First-principles data

- Y5Si3H(0001) surface (P63/mcm): PBE surface energy 1.09 J/m²
- LiNa3Si2O6 (P21): r²SCAN+rVV10 magnetic moment 0.00 μB per atom
- Ga2NiLa(131) surface (Cmmm): RPBE adsorption energy of N by RPBE -0.89 eV
- MgBa2SeO6 (Fm-3m): HSE06 computed band gap 2.71 eV
- ZrTiO2 (P31m): r²SCAN density 6.14 g/cm³, cohesive energy 6.83 eV/atom, states at Fermi level 0.05 per eV per atom
- ilmenite sodium bismuthate (R-3), gap: HSE06, wavelength: 589, thickness: 500: an independent-particle absorption spectrum (r²SCAN, shifted to HSE06's gap) computed height of the onset of absorption above the band gap 0.22 eV, spread of the onset of absorption between polarisations 0.15 eV, absorption coefficient at 589 nm 0.00 per μm, limiting solar efficiency of a film 500 nm thick 5.9 %, refractive index at 589 nm 2.12, birefringence at 589 nm 0.109
- GdRb3O3 (C2/m): r²SCAN density 4.52 g/cm³, energy above competing phases 58 meV/atom, cohesive energy 4.14 eV/atom
- Zn on H on 2-plane Si on GaP(110): our DFT code (r²SCAN) electron barrier 1.02 eV
- RuCaSi3 (I4mm), NM calculation: r²SCAN volume 17.1 Å³ per atom
- L12 Ga3Lu: PBE formation energy -0.47 eV per atom; vs experiment: formation enthalpy = -209 kJ/mol (high-temperature direct synthesis calorimetry)
- cubic GaN doped with magnesium to a concentration of 10^15.2 cm⁻³ and annealed at 1250 °C after growth at 1250 °C, anion share 1 and a hydrogen pressure of 10^0 bar: VASP (PBEsol) (remark: hydrogen from H2 or its compound with the anion, whichever gives it the lower chemical potential) acceptor level 0.127 eV
- NiPrSi (I41md): r²SCAN density 6.37 g/cm³, energy above competing phases -12 meV/atom, states at Fermi level 0.78 per eV per atom
- PdHf2S6 (P-3m1): r²SCAN formation energy -1.27 eV per atom
- ZnBa2O2Cl2 (I4/mmm): the study of doping limits (r²SCAN, against HSE06's band edges) p-type doping limit above the valence-band top 0.32 eV, n-type doping limit below the conduction-band bottom 1.12 eV
- Co2BeO4 (Pnma): r²SCAN shear modulus 153 GPa, Young's modulus 382 GPa
- PdAcP(0001) surface (P-6m2): r²SCAN surface energy 1.39 J/m²
- Al2MgTe4 (P3m1): vdW-DF3-opt2 exfoliation energy 16.3 meV/Å²
- LaTeF (P63/mmc): an optimally tuned hybrid (PBE-based) tuned share of exact exchange at short range 34.0 %, spread of the Wannier function that it's tuned on 3.78 Å²
- Ca3O2CN2 (P-3m1): r²SCAN volume 13.8 Å³ per atom
- PdCoLa2 (Amm2): r²SCAN largest atomic moment 1.41 μB, magnetisation 0.00 T, size of the spin polarisation at Fermi level 0.0 %, lead of parallel spins over the best other order -41 meV per magnetic atom
- Rh7Ac3Li2 (Cm): r²SCAN (remark: the magnetic order is undecided) largest atomic moment 0.31 μB, magnetisation 0.06 T, size of the spin polarisation at Fermi level 18 %, lead of parallel spins over the best other order 1 meV per magnetic atom
- rocksalt calcium polonide: r²SCAN+rVV10 volume 34.4 Å³ per atom
- Mg3LaP3 (P63/mmc): PBEsol formation energy -0.90 eV per atom
- Hf9Sc2N12 (R-3m): r²SCAN magnetic moment 0.00 μB per atom
- GaTeCl (Pnnm): vdW-DF-cx density 4.52 g/cm³, energy above competing phases -40 meV/atom; vs experiment: GaTeCl (phase not stated): density = 4.17 g/cm³
- Ag with 0.15% Sn, 25 nm grains and Σ5(310) boundaries: PBE segregation energy -0.257 eV
- 1T-silicon disulfide: r²SCAN formation energy -0.63 eV per atom; vs experiment: SiS2 (Ibam): formation enthalpy = -250 kJ/mol (298 K, thermochemical tables)
- CeLa2O5 (R-3m): HSE06 band gap by HSE06 3.57 eV
- ZnNa2S2 (Ibam): HSE06 computed least direct gap 3.66 eV
- PtPbS3 (Pnma): r²SCAN volume 21.4 Å³ per atom
- GaP (Ga knock-on, strain +1%): VASP (LDA) displacement threshold 9.12 eV, barrier against return 0.377 eV, pair's relaxation volume -0.508 Å³
- AgYSe2 (P212121): r²SCAN computed band gap 1.57 eV